Simulation summary

| Compound | Symmetry | Functional | Volume [Å^3/atom] | lab value |
|---|---|---|---|---|
| Pd2Ni4ZnCd5 | #139 | SevenNet-0 (machine-learned potential) | 15 | - |
| LaRh2PtB | P4/mmm | PBEsol | 15 | - |
| W2Ru3Cu3 | Amm2 | r²SCAN+SOC | 13 | - |
| HfPt | #129 | PET-OMAD-S (machine-learned potential) | 18 | HfPt (Pm-3m): volume 16.85 Å³/atom (diffraction) |